DFT results

DFT (r2SCAN) gives RbNaMn2P2 (P4mm) a density of 3.36 g/cm3, an energy above the lowest-energy combination of other phases of 15 meV/atom and a cohesive energy of the solid of 3.17 eV atom⁻¹. DFT (PBE) gives CrIr3 (Pm-3m) an enthalpy of formation of -0.22 eV atom⁻¹. DFT (PBE) predicts that Y2MgPt2 (P4/mbm) has a volume per atom of 22.3 A^3/atom. PBEsol+DMFT at 600 K with a fixed double counting gives A-site-ordered perovskite CaCu3V4O12 (double counting: fixed, kelvin: 600) a magnetic-ion contribution to the states at the poorer edge of the DMFT gap (0 if there is no gap or a wide band sets it) of 0.0 %. r²SCAN+D4 gives AuCl3 (P2_1/c) an enthalpy of formation of -0.45 eV atom⁻¹. In the lab, it shows a formation enthalpy of -0.307 eV/atom (298 K). DFT (r2SCAN) predicts that NdYOs3Si3 (P4/nmm) has a shear modulus of 67 GPa and a Young's modulus E of 168 GPa. r²SCAN+U predicts that CrSbO3 (R3m) has a theoretical minimum direct band gap of 2.91 eV. DFT (r2SCAN) gives CsAs3F10 (P2_1) a density of 3.39 g/cm3 and a cohesive energy of the solid of 3.70 eV atom⁻¹. hybrid DFT (HSE06) predicts that Cs2CuAuS2 (C2/m) has a HSE06 band gap of 2.61 eV. DFT (PBE) predicts that OsRe2S4Cl2 (C2/m) has a density of 4.55 g/cm3, an energy above the lowest-energy combination of other phases of -22 meV/atom and a cohesive energy of the solid of 4.96 eV atom⁻¹. DD-r²SCANH with spin-orbit coupling predicts that BaY2F8 (C2/m) has a DD-r²SCANH direct–fundamental gap difference Eg,dir − Eg of 0.06 eV. r²SCAN0 gives fluorite-type SrCl2 a volume per atom of 28.3 A^3/atom. In the lab, it shows a volume of 28.23 Å³/atom (diffraction).